Computed values

Crystal  Space group  Method  Cell volume per atom [Å3/atom]  experimental value
ZnCdSe2  P-4m2  PBEsol  25.2  -
BaMg2Sb2  No. 12  PBEsol  31.6  BaMg2Sb2 (P-3m1): volume = 31.92 Å³/atom (diffraction)